| formula | space group | case | functional | volume [Å³ per atom] | measured |
|---|---|---|---|---|---|
| monoclinic MoTiZnBi2O9 | Cm | - | r2SCAN+rVV10 | 12.4 | - |
| rhombohedral AlGeTe | R-3m | - | r2SCAN+rVV10 | 28.0 | - |
| trigonal GeSi19C20 | P3m1 | - | r2SCAN+rVV10 | 10.4 | - |
| tetragonal CdMg3Te4 | I-42m | - | r2SCAN+rVV10 | 33.7 | - |
| tetragonal TiCuLaBaO6 | P4/mmm | - | r²SCAN | 12.2 | - |
| CsKAgNbS4 | I-4 | - | r2SCAN+rVV10 | 29.3 | - |
| GaAl4P5 | Cmc21 | - | r²SCAN | 20.5 | - |
| Ag6Re2O8TeSe | P21 | - | r²SCAN | 20.1 | - |
| 2H-TaS2 | P63/mmc | no spin | r2SCAN+rVV10 | 19.7 | TaS2 (P63/mmc): volume 19.18 Å³/atom (diffraction) |
| rhombohedral TaNaSi2P4 | R3m | - | r²SCAN | 18.7 | - |
| KLiAl2Si2 | P4/nmm | - | r²SCAN | 21.4 | - |
| monoclinic RuSiTe | P2_1/c | - | r2SCAN+rVV10 | 19.0 | - |
| cubic TaHfZn3La3O12 | Ia-3 | - | r²SCAN | 13.5 | - |
| cubic GaCo | P2_13 | - | GGA-PBEsol | 11.9 | GaCo (Pm-3m): volume 11.92 Å³/atom (diffraction) |
| tetragonal Zr3Ge2AsSeS2 | P4/nmm | - | r²SCAN | 18.5 | - |
| monoclinic Co2ZnN2 | C2/m | - | r²SCAN | 11.6 | - |
| orthorhombic Sn4Sr2Ba3O13 | Cmcm | - | r2SCAN+rVV10 | 14.2 | - |
| trigonal Zr6Sc2CaC4O8 | P-3m1 | - | r²SCAN | 14.5 | - |
| BAs | R3m | - | r2SCAN+rVV10 | 13.6 | BAs (F-43m): volume 13.63 Å³/atom (diffraction) |
| rhombohedral Mo3Ti2HfC6 | R3m | - | r²SCAN | 10.5 | - |
| Pd6B | Fddd | - | r²SCAN | 14.0 | - |
| monoclinic Al2Ca3As4 | C2/c | - | r2SCAN+rVV10 | 23.9 | - |
| tetragonal AlCo4Mn3 | I4/mmm | - | r²SCAN | 11.4 | - |
| RbScHf2Se6 | P-31m | - | r²SCAN | 32.4 | - |